With PBEsol, we obtain for Rb2SnH5F in I4mm a bulk modulus K of 15 GPa.
Calculations on MgTa2O6 in C2/m with CHGNet 0.3.0+D3(BJ) (machine-learned potential) yield a bulk modulus K of 114 GPa. Experimentally, MgTa2O6 (P42/mnm) has a bulk modulus of 205.8 GPa (powder, high-pressure synchrotron X-ray diffraction).